Simulation summary

[PET-OMat-S (machine-learned potential)] tetragonal K2AuH5 (I4mm, No. 107): elastic stiffness constant C44 = 6.64 GPa, Poisson's ratio (Voigt–Reuss–Hill average) = 0.274, aggregate compressional wave velocity VP = 2.627 km/s, shear sound speed (polycrystalline) = 1.467 km/s, Debye temperature from elastic constants = 186.0 K
[DFT (PBEsol)] tetragonal MgInAlS4 (I-4, No. 82): elastic stiffness constant C44 = 28.16 GPa, highest Gamma-point phonon wavenumber of the calculated cell = 445.7 cm⁻¹, Poisson's ratio (Voigt–Reuss–Hill average) = 0.290, aggregate compressional wave velocity VP = 4.424 km/s, shear sound speed (polycrystalline) = 2.406 km/s, Debye temperature from elastic constants = 278.9 K
[PET-OMAD-S (machine-learned potential)] trigonal Sc2InAlN4 (P3m1, No. 156): elastic stiffness constant C44 = 50.69 GPa, Poisson's ratio (Voigt–Reuss–Hill average) = 0.355, aggregate compressional wave velocity VP = 6.842 km/s, shear sound speed (polycrystalline) = 3.240 km/s, Debye temperature from elastic constants = 455.8 K
[PET-OMat-S (machine-learned potential)] CrHfAs2 (P-3m1): elastic stiffness constant C44 = 110.9 GPa, Poisson's ratio (Voigt–Reuss–Hill average) = 0.234, aggregate compressional wave velocity VP = 4.736 km/s, shear sound speed (polycrystalline) = 2.789 km/s, Debye temperature from elastic constants = 348.1 K
[PET-OMat-S (machine-learned potential)] Al7P3As2Sb2 (R3m): elastic stiffness constant C44 = 31.87 GPa, Poisson's ratio (Voigt–Reuss–Hill average) = 0.264, empirically estimated Vickers hardness = 5.439 GPa, aggregate compressional wave velocity VP = 5.807 km/s, shear sound speed (polycrystalline) = 3.290 km/s, Debye temperature from elastic constants = 377.3 K
[DFT (PBEsol)] tetragonal ZnHg3Se4 (I-42m, No. 121): elastic stiffness constant C44 = 25.15 GPa, Poisson's ratio (Voigt–Reuss–Hill average) = 0.358, aggregate compressional wave velocity VP = 3.203 km/s, shear sound speed (polycrystalline) = 1.507 km/s, Debye temperature from elastic constants = 168.2 K
[PET-OMat-S (machine-learned potential)] tetragonal TaNbPdNi (P4mm, No. 99): elastic stiffness constant C44 = 89.84 GPa, Poisson's ratio (Voigt–Reuss–Hill average) = 0.371
[PET-MAD-S 1.6 (machine-learned potential)] trigonal MgCd4ZnSe6 (P3m1, No. 156): elastic stiffness constant C44 = 15.31 GPa, Poisson's ratio (Voigt–Reuss–Hill average) = 0.341, aggregate compressional wave velocity VP = 3.781 km/s, shear sound speed (polycrystalline) = 1.859 km/s, Debye temperature from elastic constants = 206.2 K
[PET-OMat-S (machine-learned potential)] tetragonal TaRu2RhAl2 (P4mm, No. 99): elastic stiffness constant C44 = 92.18 GPa, Poisson's ratio (Voigt–Reuss–Hill average) = 0.296, aggregate compressional wave velocity VP = 5.660 km/s, shear sound speed (polycrystalline) = 3.045 km/s, Debye temperature from elastic constants = 414.8 K
[PET-OMat-S (machine-learned potential)] trigonal Cd5HgSe4Te2 (P3m1, No. 156): elastic stiffness constant C44 = 12.29 GPa, Poisson's ratio (Voigt–Reuss–Hill average) = 0.342, aggregate compressional wave velocity VP = 3.196 km/s, shear sound speed (polycrystalline) = 1.566 km/s, Debye temperature from elastic constants = 164.7 K
[MACE-MPA-0 (machine-learned potential)] Ba10MgCd (I4/mmm): elastic stiffness constant C44 = 7.62 GPa, Poisson's ratio (Voigt–Reuss–Hill average) = 0.264, aggregate compressional wave velocity VP = 2.378 km/s, shear sound speed (polycrystalline) = 1.347 km/s, Debye temperature from elastic constants = 117.2 K
[PET-OMAD-S (machine-learned potential)] CaZnBi (I4/mmm): elastic stiffness constant C44 = 1.63 GPa, Poisson's ratio (Voigt–Reuss–Hill average) = 0.413
[PET-OMAD-S (machine-learned potential)] tetragonal HfTaTi2N4 (I4/mmm, No. 139): elastic stiffness constant C44 = 89.45 GPa, Poisson's ratio (Voigt–Reuss–Hill average) = 0.288, aggregate compressional wave velocity VP = 6.681 km/s, shear sound speed (polycrystalline) = 3.643 km/s, Debye temperature from elastic constants = 558.2 K
[BEEF-vdW] hexagonal CsBrF2 (P63/mmc, No. 194): elastic stiffness constant C44 = -0.76 GPa
[PET-MAD-S 1.6+D3(BJ) (machine-learned potential)] tetragonal Ca2PtSe (P4/mmm, No. 123): elastic stiffness constant C44 = 16.84 GPa, Poisson's ratio (Voigt–Reuss–Hill average) = 0.268, aggregate compressional wave velocity VP = 3.836 km/s, shear sound speed (polycrystalline) = 2.159 km/s, Debye temperature from elastic constants = 245.5 K
[GFN1-xTB (tight binding)] Ti3TaCN3 (P4/mmm): elastic stiffness constant C44 = 122.0 GPa, Poisson's ratio (Voigt–Reuss–Hill average) = 0.263, aggregate compressional wave velocity VP = 7.103 km/s, shear sound speed (polycrystalline) = 4.028 km/s, Debye temperature from elastic constants = 649.1 K
[PET-OMAD-S (machine-learned potential)] rhombohedral elemental bismuth: elastic stiffness constant C44 = 16.79 GPa, Poisson's ratio (Voigt–Reuss–Hill average) = 0.316, aggregate compressional wave velocity VP = 2.300 km/s, shear sound speed (polycrystalline) = 1.193 km/s, Debye temperature from elastic constants = 122.2 K [measured: C44 = 11.23 GPa (single crystal, 298 K, adiabatic), Poisson's ratio = 0.33 (α-As type), longitudinal speed of sound = 2.18 km/s (polycrystal, 293 K), transverse speed of sound = 1.1 km/s (polycrystal, 293 K), Debye temperature = 120 K (compiled low-temperature limit)]
[MACE-MPA-0 (machine-learned potential)] tetragonal Ca3Ag2Ge (P4/mmm, No. 123): elastic stiffness constant C44 = 25.27 GPa, Poisson's ratio (Voigt–Reuss–Hill average) = 0.278, aggregate compressional wave velocity VP = 3.681 km/s, shear sound speed (polycrystalline) = 2.041 km/s, Debye temperature from elastic constants = 231.0 K
[SevenNet-l3i5 (machine-learned potential)] tetragonal Tl4GeBi2S (I-42m, No. 121): elastic stiffness constant C44 = 7.65 GPa, Poisson's ratio (Voigt–Reuss–Hill average) = 0.443, aggregate compressional wave velocity VP = 2.375 km/s, shear sound speed (polycrystalline) = 0.762 km/s, Debye temperature from elastic constants = 77.70 K
[GFN1-xTB (tight binding)] tetragonal In4P2AsSb (I-4, No. 82): elastic stiffness constant C44 = 17.22 GPa, Poisson's ratio (Voigt–Reuss–Hill average) = 0.384, empirically estimated Vickers hardness = 2.247 GPa, aggregate compressional wave velocity VP = 3.892 km/s, shear sound speed (polycrystalline) = 1.689 km/s, Debye temperature from elastic constants = 185.8 K
[PET-OMat-S (machine-learned potential)] tetragonal ScInN2 (P4/nmm, No. 129): elastic stiffness constant C44 = 123.7 GPa, Poisson's ratio (Voigt–Reuss–Hill average) = 0.246, aggregate compressional wave velocity VP = 7.125 km/s, shear sound speed (polycrystalline) = 4.133 km/s, Debye temperature from elastic constants = 591.6 K
[DFT (PBEsol)] tetragonal Na2CdOTe (P4/mmm, No. 123): elastic stiffness constant C44 = 35.77 GPa, Poisson's ratio (Voigt–Reuss–Hill average) = 0.263, aggregate compressional wave velocity VP = 4.161 km/s, shear sound speed (polycrystalline) = 2.358 km/s, Debye temperature from elastic constants = 291.5 K
[PET-OMat-S (machine-learned potential)] tetragonal InAl3P2Sb2 (P-4m2, No. 115): elastic stiffness constant C44 = 41.43 GPa, Poisson's ratio (Voigt–Reuss–Hill average) = 0.266, empirically estimated Vickers hardness = 4.828 GPa, aggregate compressional wave velocity VP = 5.073 km/s, shear sound speed (polycrystalline) = 2.863 km/s, Debye temperature from elastic constants = 317.3 K
[MACE-MPA-0 (machine-learned potential)] tetragonal LaAu2Zn2 (I4/mmm, No. 139): elastic stiffness constant C44 = 25.07 GPa, Poisson's ratio (Voigt–Reuss–Hill average) = 0.412, aggregate compressional wave velocity VP = 3.039 km/s, shear sound speed (polycrystalline) = 1.176 km/s, Debye temperature from elastic constants = 143.5 K
[MACE-MPA-0 (machine-learned potential)] tetragonal Cd3IrAu2 (P4/mmm, No. 123) (remark: doubtful: it relaxed to a cell whose proportions differ from the given one's by over 8%): elastic stiffness constant C44 = 39.51 GPa, Poisson's ratio (Voigt–Reuss–Hill average) = 0.382, aggregate compressional wave velocity VP = 3.197 km/s, shear sound speed (polycrystalline) = 1.399 km/s, Debye temperature from elastic constants = 177.7 K
[DFT (PBEsol)] KCsLiVTe4 (I-4): elastic stiffness constant C44 = -0.13 GPa
[HSE06 hybrid DFT] tetragonal BaWS4 (I41/amd, No. 141): elastic stiffness constant C44 = 8.02 GPa
[DFT (PBEsol)] ZrRhAs (F-43m): elastic stiffness constant C44 = 74.24 GPa, Poisson's ratio (Voigt–Reuss–Hill average) = 0.328, aggregate compressional wave velocity VP = 5.524 km/s, shear sound speed (polycrystalline) = 2.793 km/s, Debye temperature from elastic constants = 353.6 K
[DFT (PBEsol)] caesium silver bismuth chloride double perovskite (Fm-3m, No. 225): elastic stiffness constant C44 = 8.08 GPa, Poisson's ratio (Voigt–Reuss–Hill average) = 0.350, aggregate compressional wave velocity VP = 3.169 km/s, shear sound speed (polycrystalline) = 1.523 km/s, Debye temperature from elastic constants = 163.3 K [measured: C44 = 8.55 GPa (single crystal, 293 K, Brillouin light scattering)]
[DFT (PBEsol)] trigonal InGa5Sb6 (P31m, No. 157): elastic stiffness constant C44 = 22.67 GPa, Poisson's ratio (Voigt–Reuss–Hill average) = 0.263, empirically estimated Vickers hardness = 4.190 GPa, aggregate compressional wave velocity VP = 3.921 km/s, shear sound speed (polycrystalline) = 2.224 km/s, Debye temperature from elastic constants = 238.4 K
[PET-OMat-S (machine-learned potential)] La2ScAu (P4mm): elastic stiffness constant C44 = 25.03 GPa, Poisson's ratio (Voigt–Reuss–Hill average) = 0.287, aggregate compressional wave velocity VP = 2.896 km/s, shear sound speed (polycrystalline) = 1.582 km/s, Debye temperature from elastic constants = 172.3 K
[MACE-MPA-0 (machine-learned potential)] tetragonal Ge3Te (P4/mmm, No. 123): elastic stiffness constant C44 = 14.38 GPa, Poisson's ratio (Voigt–Reuss–Hill average) = 0.275, aggregate compressional wave velocity VP = 3.903 km/s, shear sound speed (polycrystalline) = 2.176 km/s, Debye temperature from elastic constants = 251.8 K